According to DFT-PBEsol, CuAu-ordered GaAlN2 (space group P-4m2) (remark: without LO-TO splitting) has an ω_max(Γ) of 689 cm⁻¹. At the r2SCAN+SOC level, MoAl2 (space group P6/mmm) (remark: without LO-TO splitting) shows an ω_max(Γ) of 426 cm⁻¹. At the DFT-PBE level, B2 RuHf (space group Pm-3m) (remark: without LO-TO splitting) shows an ω_max(Γ) of 161 cm⁻¹. According to DFT-PBEsol, B2 nickel monoaluminide (remark: without LO-TO splitting) has an ω_max(Γ) of 304 cm⁻¹. According to DFT-r2SCAN, B2 MgAg (space group Pm-3m) (under biaxial strain of +4.5% in the (001) plane) (remark: doubtful: the k-mesh, or the interpolation on it, may be too coarse; without LO-TO splitting) has an ω_max(Γ) of 190 cm⁻¹. Experimentally, LaCl3 (P63/m) has a highest zone-centre phonon of 217 cm⁻¹ (Raman scattering). At the DFT-PBEsol level, hexagonal lanthanum(III) chloride (remark: without LO-TO splitting) shows an ω_max(Γ) of 252 cm⁻¹. At the MACE-MPA-0 (machine-learned potential) level, Ga2AlP2As (space group P3m1) (remark: without LO-TO splitting) shows an ω_max(Γ) of 411 cm⁻¹. Experiment gives CaSe (Fm-3m) at ambient pressure a highest zone-centre phonon of 168 cm⁻¹ (single crystal, infrared reflection). At the DFT-PBEsol level, rock-salt calcium monoselenide (space group Fm-3m) (at a pressure of 1 GPa) (remark: without LO-TO splitting) shows an ω_max(Γ) of 190 cm⁻¹. According to EAM (force field), AgCuAl2 (space group P3m1) (remark: doubtful: it relaxed to a cell whose proportions differ from the given one's by over 8%; without LO-TO splitting) has an ω_max(Γ) of 278 cm⁻¹. Experiment gives unstrained Mg (hcp, P63/mmc) a highest zone-centre phonon of 7.23 THz (290 K, Γ3+ mode, from force-constant fit to measured phonon data). At the PBE+rVV10L level, hcp magnesium metal (space group P63/mmc) ((10-10) in-plane biaxial strain of +4.5%, no out-of-plane cell relaxation) (remark: without LO-TO splitting) shows an ω_max(Γ) of 208 cm⁻¹. According to DFT-PBEsol, TaLuS2 (space group P-6m2) (remark: without LO-TO splitting) has an ω_max(Γ) of 408 cm⁻¹. In the lab, BeTe (F-43m) shows a highest zone-centre phonon of 461 cm⁻¹ (film, Raman scattering). At the DFT-PBEsol level, BeTe (space group F-43m) (at 0.5 GPa) (remark: without LO-TO splitting) shows an ω_max(Γ) of 477 cm⁻¹. According to PET-OMAD-S (machine-learned potential), AlB2-type NbB2 (space group P6/mmm) (at 4 GPa) (remark: without LO-TO splitting) has an ω_max(Γ) of 781 cm⁻¹. According to DFT (LDA), TiCuIrAl (space group F-43m) (remark: without LO-TO splitting) has an ω_max(Γ) of 311 cm⁻¹. According to MACE-MPA-0 (machine-learned potential), In2GaN3 (space group P-3m1) (remark: without LO-TO splitting) has an ω_max(Γ) of 526 cm⁻¹. According to PET-MAD-S 1.6 (machine-learned potential), AlB2-type yttrium diboride (under biaxial strain of -0.75% in the (10-10) plane) (remark: without LO-TO splitting) has an ω_max(Γ) of 603 cm⁻¹.